Computed values

Q: What does GFN1-xTB (tight binding) give for Si$_3$C$_2$Ge (space group P3m1) (at a pressure of 1.5 GPa)?
A: The V/N is 14.9 Å^3/atom.

Task: estimate the DFT-PBE result for SnGeO$_4$ (space group Pmn2$_1$).
Answer: CBM effective mass 0.17 m_0

Q: What does HSE06@PBE give for SrC$_2$N$_2$Te$_2$ (space group C2/c)?
A: The calculated minimum vertical band gap is 3.178 eV.

Q: What does PBE+D3(BJ) give for LiBaBi (space group P$\bar{6}$2m) (-1% uniaxial strain parallel to [0001])?
A: The calculated band gap is 0.48 eV.

Q: What does GFN1-xTB (tight binding) give for Mo$_4$S$_5$Se$_3$ (space group P3m1) (remark: doubtful: it relaxed to a cell whose proportions differ from the given one's by over 8%)?
A: The V/N is 18.7 Å^3/atom.

Task: estimate the DFT-PBEsol result for MnFePtNi (space group Pmmm).
Answer: net spin moment 1.80 Bohr magnetons per atom

Task: estimate the HSE06@PBE result for CdPbO$_2$ (space group P4mm) (at a pressure of 4.5 GPa).
Answer: calculated band gap 1.95 eV

Q: What does SevenNet-0 (machine-learned potential) give for rock-salt HfC (space group Fm-3m)?
A: The V/N is 12.6 Å^3/atom.

Task: estimate the PBE+D4 result for Li$_2$CS$_3$ (space group C2/m).
Answer: CBM effective mass 0.83 m_0

Q: What does PET-OMat-S (machine-learned potential) give for Cs$_2$BaHfS$_4$ (space group P$\bar{3}$m1)?
A: The min. optical phonon freq. at Γ (imag. as negative) is 21.90 cm⁻¹.

Task: estimate the DFT-PBE result for La$_2$LuAlO$_6$ (space group R$\bar{3}$) ((0001) in-plane biaxial strain of -2.25%, no out-of-plane cell relaxation).
Answer: ΔE vs. the undeformed cell 17.52 meV atom⁻¹ and mean in-plane stress σ$_∥$ (positive = tensile) -9.828 GPa

Task: estimate the DFT-PBE result for CdHg2Te3 (space group C2) (-1.5% uniaxial strain along [100]).
Answer: calculated minimum vertical band gap 0.886 eV

Q: What does PBEsol+D3(BJ) give for a two-dimensional structure of AlSe (+1.5% uniaxial strain along the shortest lattice vector, other dimensions fixed)?
A: The electron affinity χ is 3.57 eV.

Q: What does DFT-PBE give for TaNbN$_2$ (space group Pm) (under biaxial strain of -2% in the (001) plane)?
A: The V/N is 10.6 Å^3/atom.

Task: estimate the PBE+U result for LiCr$_2$F$_7$ (space group C2/c).
Answer: V/N 11.7 Å^3/atom

Task: estimate the DFT-PBE result for WNb$_4$C$_5$ (space group R$\bar{3}$m).
Answer: D$_{calc}$ 9.211 g/cc, mean nearest-neighbour distance 2.222 Å, cell parameter a 3.157 Å, cell length c 38.57 Å and ⟨d⟩ from the Nb site to its 6 NNs 2.239 Å

Q: What does MACE-MPA-0 (machine-learned potential) give for SrHfO$_3$ (space group P4/mbm)?
A: The enthalpy of formation is -3.54 eV atom⁻¹.
When SrHfO3 (monoclinic) is measured, the formation enthalpy is -1783.6 kJ/mol (298 K).

Q: What does DFT (r2SCAN) give for Ru$_4$GeSi$_3$ (space group R3) (under biaxial strain of +4.5% in the (11$\bar{2}$0) plane)?
A: The V/N is 14.2 Å^3/atom.

Task: estimate the DFT-PBEsol result for TiHf (space group Pmm2).
Answer: cell parameter a 2.986 Å, unit-cell parameter b 4.711 Å, cell length c 8.155 Å, D$_{calc}$ 9.831 g/cc, mean nearest-neighbour distance 2.791 Å and shortest Hf–X distance (X in the first shell) 2.740 Å

Task: estimate the DFT (r2SCAN) result for tetragonal CsO2 (space group I4/mmm) (at 6 GPa).
Answer: min. optical phonon freq. at Γ (imag. as negative) 197.6 cm⁻¹

Q: What does PET-OMat-S (machine-learned potential) give for GdFe$_2$ (space group F$\bar{4}$3m)?
A: The V/N is 15.9 Å^3/atom.

Q: What does DFT-PBEsol give for hawleyite (CdS) (sheared by +1.5% between the [001] and [110] axes)?
A: The mean nearest-neighbour distance is 2.525 Å, the shortest S–X distance (X in the first shell) is 2.525 Å and the longest S–X distance (X = first-shell neighbor) is 2.528 Å.

Task: estimate the DFT-PBEsol result for delta-WN (space group P-6m2) (on the lattice of WC).
Answer: min. optical phonon freq. at Γ (imag. as negative) 456.7 cm⁻¹

Q: What does PET-MAD-S 1.6 (machine-learned potential) give for Zr$_4$S$_5$TeSe$_2$ (space group Cm)?
A: The enthalpy of formation is -1.66 eV atom⁻¹.

Q: What does DFT-PBEsol give for Mo$_3$CrN$_4$ (space group P$\bar{6}$m2) (under biaxial strain of +1.6% in the (0001) plane)?
A: The cell parameter a is 2.834 Å, the cell length c is 10.99 Å, the D$_{calc}$ is 8.606 g/cc, the mean nearest-neighbour distance is 2.109 Å, the shortest N–X distance (X in the first shell) is 2.054 Å and the longest N–X distance (X = first-shell neighbor) is 2.202 Å.

Q: What does hybrid DFT (HSE06) give for stishovite (SiO$_2$) (space group P4$_2$/mnm) (at a pressure of 9 GPa)?
A: The calculated minimum vertical band gap is 7.704 eV.
As measured, SiO2 (P42/mnm) at ambient pressure has an optical gap of 8.75 eV (single crystal, 290 K, optical absorption threshold).

Q: What does SevenNet-0+D3(BJ) (machine-learned potential) give for BaZr$_2$O$_5$ (space group C2/m)?
A: The arithmetic mean of the Voigt and Reuss shear moduli is 49.34 GPa, the polycrystalline Young's modulus (Hill) is 129.6 GPa, the Hill-averaged Poisson ratio is 0.314, the polycrystalline longitudinal sound velocity is 5.826 km/s, the polycrystalline transverse sound velocity is 3.035 km/s and the Debye temperature Θ$_D$ from the average sound velocity is 405.6 K.

Task: estimate the TPSS result for a sheet of C.
Answer: min. optical phonon freq. at Γ (imag. as negative) 875.4 cm⁻¹

Q: What does GFN1-xTB (tight binding) give for wurtzite SiGe (space group P6$_3$mc) (-2% uniaxial strain parallel to [1$\bar{1}$00])?
A: The V/N is 22.9 Å^3/atom.

Q: What does vdW-DF give for IrNiSi$_4$ (space group R$\bar{3}$m) (at a pressure of 2.5 GPa)?
A: The N(E) within ~0.2 eV of E$_F$ is 0.217 states/eV per atom.

Q: What does SevenNet-0 (machine-learned potential) give for CaMnS2 (space group R3m) (remark: not the ground state; without LO-TO splitting)?
A: The highest phonon wavenumber at q = 0 (without LO–TO splitting) is 279 cm⁻¹.

Q: What does r2SCAN+rVV10 give for paraelectric LiNbO3 (space group R-3c)?
A: The calculated band gap is 2.91 eV.
Experimentally, LiNbO3 (ferroelectric, R3c) has an optical gap of 3.78 eV (direct, optical absorption).